{"formula": "Cr", "sg": "Im-3m", "experiment": "volume = 11.99 Å³/atom (diffraction)", "xc": "MACE-MPA-0 (machine-learned potential)", "average volume per atom [Å^3/atom]": 12}
{"formula": "Lu1 O3 Y1", "sg": "R3c", "xc": "DFT (PBEsol)", "remark": "doubtful", "average volume per atom [Å^3/atom]": 14}
{"formula": "La3Pb7", "sg": "Cmmm", "xc": "DFT (PBEsol)", "average volume per atom [Å^3/atom]": 30}
{"formula": "YGaO3", "sg": "I4/mcm", "xc": "MACE-MPA-0 (machine-learned potential)", "average volume per atom [Å^3/atom]": 11}
{"formula": "α-Al", "experiment": "volume = 16.41 Å³/atom (diffraction)", "xc": "DFT (PBE)", "average volume per atom [Å^3/atom]": 17}
{"formula": "S7 Se1 Sn4", "sg": "P3m1", "xc": "PET-OMAD-S+D3(BJ) (machine-learned potential)", "average volume per atom [Å^3/atom]": 21}
{"formula": "Mg2 S1 Se1", "sg": "P-4m2", "xc": "PBE+D3(BJ)", "average volume per atom [Å^3/atom]": 25}
{"formula": "Hf3 S2 Se2 Te2", "sg": "C2/m", "xc": "rev-vdW-DF2", "average volume per atom [Å^3/atom]": 26}